Computed values

h-BN (space group P63/mmc), +1.2% biaxial strain in the (0001) plane / rev-vdW-DF2 / cell length a 2.540 Å / unit-cell edge length c 6.561 Å / volumetric mass density 2.248 g/cc / average nearest-neighbor distance ⟨dNN⟩ 1.467 Å / shortest N nearest-neighbour distance 1.467 Å / distance from N to its farthest first-shell neighbor 1.467 Å [observed: unstrained BN (hexagonal (h-BN), P63/mmc): a = 2.5, c = 6.6 Å; unstrained BN (hexagonal, P63/mmc): density 2.2 g/cm³]
BaBiO2Cl (space group Cmcm, no. 63), with the lattice vectors of PbBiO2Cl / LDA / bulk elastic modulus 87 GPa
Fe6Co (space group C2/m, no. 12) / PBE / net spin moment 2.32 Bohr magnetons per atom
V2WHf2C5 (space group R-3m, no. 166) / PBEsol / ΔEf -0.58 eV per atom
In2GaAlS6 (space group Cm, no. 8) / r2SCAN / ΔEf -0.86 eV per atom
TaVCN (space group R3m, no. 160) / PBEsol / electronic density of states near the Fermi level (within about 0.2 eV) 0.420 states/eV per atom / average Fermi velocity 4.708 10⁵ m/s
Li2TaNbO6 (space group C2, no. 5), +0.5% axial strain in the [010] direction / PBE (remark: doubtful) / electron band mass 4.00 m_0
FeNiSi2 (space group P21, no. 4) / MACE-MPA-0 (machine-learned potential) / atomic volume 10.7 Å³ per atom
ordered ZnS0.5Te0.5 (space group P3m1, no. 156), -2.25% axial strain in the [1-100] direction / PET-MAD-S 1.6 (machine-learned potential) / atomic volume 23.7 Å³ per atom
pyrite-type SnO2 (space group Pa-3), +1% biaxial strain in the (111) plane / PBE / electron band mass 0.10 m_0 [observed: unstrained SnO2 (P42/mnm): electron mass 0.3 m_e (density-of-states)]
ordered Mg0.5Zn0.5O (space group R-3m, no. 166), -2% axial strain in the [0001] direction / PBEsol+D3(BJ) / E(ε) − E(0) 3.430 meV/atom / uniaxial stress (tension positive) -5.629 GPa
B2 nickel monoaluminide / PBEsol / atomic volume 11.8 Å³ per atom [observed: volume 11.96 Å³/atom (diffraction)]
lithium bromide (LiBr) (space group Fm-3m, no. 225), with the lattice vectors of LiCl / PBE / total (electronic + ionic) dielectric constant 8.2 [observed: unstrained LiBr (NaCl type, Fm-3m): static permittivity 13.2 (infrared reflectivity oscillator fit)]
α-quartz silicon dioxide, -1% axial strain in the [0001] direction / WC / atomic volume 12.8 Å³ per atom [observed: unstrained SiO2 (P3221): volume 13.03 Å³/atom (diffraction)]
CuBiTe2 (space group R3m, no. 160), at 3 GPa / PBE / atomic volume 30.8 Å³ per atom
ZrPtS4 (space group C2/m, no. 12), -0.8% axial strain in the [001] direction / rVV10 (remark: without LO-TO splitting) / highest optical phonon frequency at Γ 331 cm^-1
fluorite cerium(IV) oxide / PET-OMat-S+D3(BJ) (machine-learned potential) / atomic volume 13.4 Å³ per atom [observed: volume 13.18 Å³/atom (298 K, diffraction)]
germanium(II) sulfide (GeS) (space group R3m, no. 160) / PBE / atomic volume 21.1 Å³ per atom [observed: GeS (Pnma): volume 20.48 Å³/atom (diffraction)]
Ba3In2O6 (space group I4/mmm, no. 139) / r2SCAN / electron band mass 0.36 m_0
PdCoSi (space group Pm, no. 6) / PBEsol / Pd-site bond length averaged over the 13 nearest neighbours 2.709 Å
Nb4CN3 (space group P3m1, no. 156) / PET-MAD-S 1.6 (machine-learned potential) / elastic constant C44 39.04 GPa / Poisson's ratio νH in the Hill approximation 0.451
YGa2N3 (space group P-3m1, no. 164) / PBE / bulk elastic modulus 176 GPa
Ga2CO (space group P3m1) / PBEsol / atomic volume 12.5 Å³ per atom
Sn2Ge5Si5 (space group P1, no. 1), shear strain of +1.5% between the [010] and [001] directions / GFN1-xTB (tight binding) / E(ε) − E(0) 0.426 meV/atom / τ 0.375 GPa